Computed values

rhombohedral InBi3S6 (R3m, No. 160) / rVV10 / calculated smallest direct gap: 0.665 eV
tetragonal ThSiSe (I4/mmm, No. 139), +4.5% shear strain between [110] and [001] / HSE06 / density of states within about 0.2 eV of the Fermi level: 0.074 states/eV per atom / energy relative to the unstrained cell: 9.313 meV/atom / shear stress: 2.846 GPa
tetragonal Sc2SiSe (P4/mmm, No. 123) / HSE06 (remark: doubtful: it includes the strain energy of another functional's geometry) / formation energy: -1.31 eV per atom
cubic CuSc5S8 (F-43m, No. 216) / r²SCAN / formation energy: -1.99 eV per atom
rhombohedral Ga2In5Sb3As4 (R3m, No. 160), -3.6% uniaxial strain along [0001] / LDA / calculated band gap: 0.00 eV
HfGeO4 (C2/m) / HSE06 / volume: 12.8 Å³ per atom [expt.: HfGeO4 (I41/a): volume = 10.34 Å³/atom (diffraction)]
trigonal Pt2TaSSe5 (P3m1, No. 156), +1.6% biaxial strain in the (0001) plane / SCAN / calculated band gap: 0.00 eV
monoclinic Mg3CdS2Te2 (Pm, No. 6), -1.5% biaxial strain in the (001) plane / r²SCAN / energy relative to the unstrained cell: 3.356 meV/atom / mean in-plane stress, positive in tension: -1.284 GPa